{"formula": "Heusler TiCo2Sn", "measured": "saturation moment per atom = 0.5275 μB", "xc": "DFT (PBEsol)", "net magnetic moment μ [μB/atom]": 0.49}
{"formula": "Co3 Fe2 Pt3", "sg": "P-4m2, no. 115", "xc": "rSCAN", "net magnetic moment μ [μB/atom]": 1.61}
{"formula": "I4 La1 Nd1", "case": "sheet", "xc": "DFT (PBEsol)", "net magnetic moment μ [μB/atom]": 0.70}
{"formula": "O4 Ta1 V1", "sg": "Cmmm, no. 65", "case": "uniaxially strained by +1.2% along [001]", "xc": "DFT (PBE)", "net magnetic moment μ [μB/atom]": 0.33}